According to GGA-PBEsol, LaPd2ZnHg in F222 has a bulk modulus B$_0$ of 96 GPa.
At the r²SCAN+rVV10 level, the (100) face of orthorhombic zinc tantalate in No. 44 (8.4 Å film) shows an ionization potential of 7.24 eV.
At the r²SCAN level, a (001) thin film of MgY$_2$Se$_3$ (about 9 Å thick (on the ordered crystal's own axes), with Lu for the outermost Y) shows a work function φ of 2.21 eV.
According to GGA-PBEsol, the (010) surface of AgSnCrSe3 in Cmcm (21.5 Å film) has a theoretical electronic band gap of 0.00 eV.
At the HISS level, the $\mathrm{V_{Al}}^{0}$ defect (site 1 of 3) in tetragonal Sr$_2$Zn$_3$Al$_4$Si in No. 115 (30-atom cell) shows an average DOS within approximately ±0.4 eV of the Fermi level of 0.299 states/eV per atom.
At the GGA-PBEsol level, cubic cobalt sulfarsenide in No. 198 shows an average volume per atom of 13.9 A^3/atom. Experiment gives CoAsS (Pca21) a volume of 14.49 Å³/atom (diffraction).
According to r²SCAN, the $\mathrm{P_{O}}$ defect in orthorhombic scandium oxyfluoride in No. 62 (1 in 16) has a M$_{tot}$ per cell of 1 μB and a highest spin magnetic moment among all atomic sites of 0.491 μB.
At the HSE level, the $\mathrm{Ca_{Rb}}$ defect in cubic RbBaRhF$_6$ in No. 216 (1 in 4) shows a theoretical widest band gap in the vicinity of the Fermi level of 3.712 eV, a theoretical electronic gap between occupied and empty levels of 0.000 eV, a M$_{tot}$ per cell of 1 μB and a highest spin magnetic moment among all atomic sites of 0.215 μB.
At the BEEF-vdW level, the $\mathrm{Zn_{Cu}}$ defect in orthorhombic CuSbTe in No. 62 (1 in 8) shows a substitutional energy of -0.04 eV.
According to MACE-MPA-0+D3(BJ) (machine-learned potential), the (11$\bar{2}$0) face of rhombohedral zinc selenide in No. 160 (10.0 Å film) has a surface energy σ of 0.54 J m-2. Experiment gives ZnSe (F-43m) a surface energy of 0.6 J/m² ((110) face, fracture energy, fracture experiments).
According to HLE17, the $\mathrm{O_{N}}$ defect in rhombohedral Sc$_8$C$_4$N in No. 166 (1 in 4) (remark: doubtful: the average over energy may be far from the value at the Fermi level itself, and can even change the other way) has an average DOS within approximately ±0.4 eV of the Fermi level of 0.603 states/eV per atom.
According to r²SCAN+D3(BJ)-ATM, a nanosheet of orthorhombic ZrSnS$_3$Se in No. 31 (1 layer) has a theoretical smallest direct gap of 1.162 eV.
At the HSE level, the $\mathrm{Ge_{Cu}}$ defect in cubic Pt$_7$Cu in No. 225 (1 in 4) (remark: doubtful) shows a substitutional energy of -0.65 eV.
At the HSE level, the $\mathrm{S_{O}}$ defect (site 2 of 4) in triclinic InCuGa$_2$O$_4$ in No. 2 (1 in 16) shows a substitutional energy of 1.89 eV.
At the r²SCAN level, the (010) face of orthorhombic YNiAl$_3$ in No. 62 (4.0 Å film) shows a theoretical electronic band gap of 0.00 eV.
According to AM05, Heusler ZrNi$_2$Ga has an average DOS within approximately ±0.4 eV of the Fermi level of 0.728 states/eV per atom.
According to GAM, tetragonal Fr$_2$MnCl$_4$ in No. 139 has a theoretical widest band gap in the vicinity of the Fermi level of 3.347 eV and a theoretical electronic gap between occupied and empty levels of 3.347 eV.
According to HSE, the $\mathrm{Au_{Cu}}$ defect in hexagonal Ti$_4$CuGaN$_2$ in No. 187 (1 in 4) has an average DOS within approximately ±0.4 eV of the Fermi level of 0.347 states/eV per atom.
At the HSE level, a neutral In vacancy in ZrCoZnIn in F-43m (32-atom cell) shows an average DOS within approximately ±0.4 eV of the Fermi level of 0.611 states/eV per atom.
At the HSE level, a (010) thin film of Nb$_3$Mo$_2$Ru (about 14 Å thick ({110} on the underlying cubic axes), with Ag for the outermost Ru) shows an average DOS within approximately ±0.2 eV of the Fermi level of 0.475 states/eV per atom.
According to GGA-PBEsol, the (100) surface of SrAgTaS4 in P21/m (11.8 Å film) has an electron affinity χ of 4.10 eV.
According to DD-r²SCANH, the $\mathrm{Ti_{Sr}}$ defect in tetragonal SrCu$_2$O$_2$ in No. 141 (1 in 6) has a theoretical electronic gap between occupied and empty levels of 1.048 eV.
According to GGA-PBEsol, the $\mathrm{V_{Cd}}^{0}$ defect (site 3 of 3) in monoclinic Mg$_2$Cd$_5$HgTe$_8$ in No. 8 (32-atom cell) has a theoretical widest band gap in the vicinity of the Fermi level of 0.862 eV and a theoretical electronic gap between occupied and empty levels of 0.000 eV.
At the r²SCAN+D3(BJ)-ATM level, the $\mathrm{S_{N}}$ defect (site 2 of 2) in triclinic Ga$_7$N$_2$P$_2$As$_3$ in No. 1 (1 in 4) (remark: doubtful) shows a substitutional energy of -1.01 eV.